DFT results

| crystal | symmetry | system | experimental value | functional | remark | result |
|---|---|---|---|---|---|---|
| hexagonal TiSiC$_2$ | P6$_3$mc | - | - | GGA-PBEsol | - | formation energy per atom -0.10 eV atom⁻¹ |
| rhombohedral GaIn$_2$YO$_6$ | R3 | - | - | GGA-PBE | - | theoretical band gap 2.02 eV |
| CsCdI2Br | Pmmm | +2.4% uniaxial strain along [010] | - | PET-MAD-S 1.6 (machine-learned potential) | - | volume 39.3 Å³/atom |
| monoclinic SbNb$_2$BiO$_{10}$ | Pm | - | - | PET-OMAD-S (machine-learned potential) | - | lowest ω$_{opt}$(Γ) (< 0 if imaginary) -64.65 cm^-1 |
| rhombohedral TaBiSn$_2$O$_6$ | R$\bar{3}$ | - | - | GGA-PBE | - | Debye temperature from elastic wave velocities 285.5 K |
| 3R-tungsten disulphide | R3m | - | a = 3.16, c = 18.45 Å (3R), density = 7.73 g/cm³ (3R) | PBE+D3(BJ) | - | lattice parameter a 3.156 Å; c lattice constant 18.10 Å; density 7.910 g/cm3; mean nearest-neighbour (NN) spacing 2.408 Å; smallest first-neighbour distance of sulfur 2.407 Å; distance from S to its farthest first-shell neighbor 2.408 Å |
| hexagonal V$_4$Ho$_9$Ge | P6$_3$/mmc | - | - | GGA-PBE | - | lattice parameter a 9.115 Å; c lattice constant 9.773 Å |
| InGaAl2S6 | R3 | - | - | PBE0@PBE | - | theoretical min. direct gap 3.480 eV |
| monoclinic MoW$_3$S$_4$Se$_4$ | Pm | +0.75% [010] uniaxial strain | - | HSE06@PBE | - | theoretical band gap 1.19 eV |
| trigonal GaInN$_2$ | P3m1 | (11$\bar{2}$0) plane strained biaxially by +1.5% | In0.5Ga0.5N (alloy, wurtzite, P63mc): band gap = 1.75 eV (film, 295 K, optical absorption) | revPBE+D3(BJ) | doubtful: the gap is so narrow that the bands may be crossed or inverted | theoretical min. direct gap 0.076 eV |
| monoclinic TiW$_2$HfSi$_4$ | Pm | (001) plane strained biaxially by -1% | - | GGA-PBEsol | - | distance from Ti to its farthest first-shell neighbor 2.700 Å; relative change in the (001) interplanar spacing 0.984 % |
| rutile TiO2 | P42/mnm | -2.4% biaxial strain in the (100) plane | unstrained TiO2 (rutile, P42/mnm): highest zone-centre phonon = 826 cm⁻¹ (Raman-active B2g mode) | GGA-PBEsol | without LO-TO splitting | maximum zone-center phonon frequency (no LO-TO splitting) 806 cm^-1 |
| monoclinic NbTaLiNaO$_6$ | C2 | (100) plane strained biaxially by +2% | - | GGA-PBE | doubtful: the result may have an error that comes from the set-up or the analysis | average electron effective mass 3.14 m0 |
| monoclinic HfO2 | P21/c | - | - | GGA-PBEsol | doubtful | hole effective mass m$_h$* harmonically averaged over directions 2.615 m0 |
| monoclinic InScO$_3$ | Cc | - | - | MACE-MPA-0 (machine-learned potential) | - | volume 12.2 Å³/atom |
| rhombohedral GeSb$_2$Te$_4$ (GST124) | R$\bar{3}$m | (0001) plane strained biaxially by +1% | - | WC | - | volume 29.8 Å³/atom |
| SnMgS$_2$ | - | isolated sheet, ε = +4% along the shortest lattice translation, zero transverse strain | - | GGA-PBE | doubtful | IP 6.17 eV |
| tetragonal Al$_6$Cu$_2$CoMn$_3$ | P4/mmm | - | - | SevenNet-0 (machine-learned potential) | without LO-TO splitting | maximum zone-center phonon frequency (no LO-TO splitting) 359 cm^-1 |
| In2Ga2AlP5 | R3m | - | - | GGA-PBE | - | average electron effective mass 0.09 m0 |
| MnFeCo2Ni4 | Pmm2 | +2% uniaxial strain along [100] | - | MACE-MPA-0 (machine-learned potential) | - | volume 11.4 Å³/atom |
| orthorhombic AgBF$_4$ (silver(I) tetrafluoroborate) | Cmcm | - | - | LAK | - | average electron effective mass 0.64 m0 |
| layered TiLiO$_2$ | R$\bar{3}$m | - | - | GGA-PBEsol | - | volume 8.9 Å³/atom |
| rhombohedral Mn$_3$Mg$_2$LiO$_8$ | R3m | P = 10 GPa | - | GGA-PBEsol | - | lattice parameter a 5.627 Å; c lattice constant 14.20 Å; density 4.459 g/cm3; mean nearest-neighbour (NN) spacing 1.890 Å; smallest first-neighbour distance of manganese 1.874 Å; distance from Mn to its farthest first-shell neighbor 1.934 Å |
| triclinic ZrGeSi$_2$O$_8$ | P1 | - | - | GGA-PBE | doubtful | hole effective mass m$_h$* harmonically averaged over directions 8.335 m0 |
| cubic BaZrO3 | Pm-3m | on the lattice of SrZrO3 | - | GGA-PBEsol | - | mean nearest-neighbour (NN) spacing 2.236 Å; ⟨d⟩ from the Ba site to its 12 NNs 2.921 Å |
| Tl$_2$O (thallous oxide) | - | isolated sheet | - | LDA | - | IP 4.96 eV |
| Zn2InAs | P63/mmc | at 2 GPa | - | PET-MAD-S 1.6 (machine-learned potential) | - | volume 19.7 Å³/atom |
| HfZrO4 | Pc | +0.5% uniaxial strain along [100] | - | GGA-PBE | - | distance from Zr to its farthest first-shell neighbor 2.295 Å; average Poisson strain -0.135 % |
| trigonal GaInSbAs | P3m1 | - | - | PET-MAD-S 1.6 (machine-learned potential) | - | volume 28.7 Å³/atom |
| orthorhombic TiSiO$_4$ (titanium orthosilicate) | Cmmm | - | - | LDA | - | theoretical band gap 0.96 eV |
| NaCl-type lutetium bismuthide | - | +0.8% [111] uniaxial strain | - | WC | - | volume 29.0 Å³/atom |
| monoclinic Ti$_3$HfSi$_3$Ge | Pm | (010) plane strained biaxially by +1.2% | - | GGA-PBE | - | distance from Ti to its farthest first-shell neighbor 2.892 Å; relative change in the (010) interplanar spacing -0.923 % |